Computed values

compound  symmetry  case  experiment  method  remark  result
Fe1 P1 Zr4  P4/mcc  -  -  PBE  -  volume 19 Å^3/atom
Co1 Mn1  R3̄m  under +2.4% shear between [112̄0] and [0001]  -  PBEsol  -  D(E) averaged from about 0.2 eV below to about 0.2 eV above EF 1.683 states/eV per atom; mean Fermi speed 3.183 10⁵ m/s
B2 ScRu  Pm3̄m  +3% strain along the [110] axis, no transverse cell relaxation  -  PBEsol  -  D(E) averaged from about 0.2 eV below to about 0.2 eV above EF 0.944 states/eV per atom; mean Fermi speed 5.081 10⁵ m/s; strain energy Es 9.433 meV/atom; uniaxial tensile stress (negative in compression) 6.371 GPa
ordered In₀.₆₂₅Ga₀.₁₂₅Al₀.₂₅N  Cm  (001) plane strained biaxially by -3.6%  -  GFN1-xTB (tight binding)  -  volume 15 Å^3/atom
ordered ZnS₀.₆Se₀.₄  R3m  external pressure of 3 GPa  -  Stillinger-Weber (force field)  -  volume 20 Å^3/atom
ordered Mg₂Ge₀.₅Si₀.₅O₄  P3m1  under uniaxial strain of -1.6% in the [0001] direction  -  rev-vdW-DF2  -  calculated smallest direct gap 4.101 eV
Ge1 Mg2 O6 Ti1  R3  (0001) biaxial strain, ε∥ = +3.6%, ε⊥ = 0  -  PBEsol  -  electron band mass 1.20 m0
AlH3  Pnnm  +2% uniaxial strain along [100]  unstrained AlH3 (Pnnm): volume = 9.52 Å³/atom (293 K, diffraction)  SevenNet-0 (machine-learned potential)  -  volume 10 Å^3/atom
ordered LaGa₀.₅Al₀.₅S₃  C2/m  -  -  SCAN  -  electron band mass 0.46 m0
S1 Se1 W1  P6̄m2  (0001) plane strained biaxially by +2.4%  S1 Se1 W1 (P3m1): optical gap = 1.9 eV (film, 1 layer, 0 K, photoluminescence)  rVV10  -  calculated Eg 0.0 eV
Ge1 Si5  P3m1  (0001) plane strained biaxially by -1%  -  PBE  -  volume 21 Å^3/atom
Pt1 Ru1 W2  Pmm2  -  -  WC  doubtful: it includes the strain energy of another functional's geometry  formation energy from the elements -0.1 eV/atom
Ba1 Cl4 Ge1  P4/nmm  -  -  rev-vdW-DF2  -  density ρ 3.644 g/cm³; mean nearest-neighbor separation 2.719 Å; a 5.209 Å; unit-cell edge length c 11.81 Å; mean distance between the Cl site and its first-shell neighbors 3.175 Å
B2 In1 N3  Cmcm  external pressure of 4 GPa  -  rev-vdW-DF2  doubtful  harmonic mean of the directional hole effective masses 0.903 m0
Ge1 O4 Ti1  P4̄2₁m  -  -  PBE  doubtful: it includes the strain energy of another functional's geometry  formation energy from the elements -2.3 eV/atom
cubic perovskite PbSnO3  Pm-3m  at 4 GPa  PbSnO3 (Fd-3m) at ambient pressure: volume = 15.39 Å³/atom (diffraction)  SCAN  -  volume 13 Å^3/atom
Bi1 Ga1 N3 Y1  P3m1  -  -  PBE  -  electron band mass 0.15 m0
Al1 In1 S3  R3c  -  -  MACE-MPA-0 (machine-learned potential)  -  lowest zone-center optical phonon frequency (negative if imaginary) 79.67 cm^-1
ordered Ga₀.₈₇₅Al₀.₁₂₅N  Cm  under uniaxial strain of -1.5% in the [010] direction  -  PBE  -  a 10.46 Å; unit-cell parameter b 6.317 Å; unit-cell edge length c 5.580 Å; density ρ 5.647 g/cm³; mean nearest-neighbor separation 1.940 Å; shortest N–neighbor distance in the first coordination shell 1.903 Å
Cu3Au-type NiPt₃  -  -  -  MACE-MPA-0 (machine-learned potential)  -  formation energy from the elements -0.1 eV/atom
Hf2 O6 Zr1  P3̄m1  -  -  HSE06@PBE  -  calculated Eg 5.5 eV
ScBN2  Cmm2  -  -  LDA  doubtful: it includes the strain energy of another functional's geometry  formation energy from the elements -0.8 eV/atom
Al1 O3 Sc1  R3c  -  -  revPBE  -  electron band mass 3.20 m0
Ti3Sn  Fm-3m  -  -  PW91  -  volume 18 Å^3/atom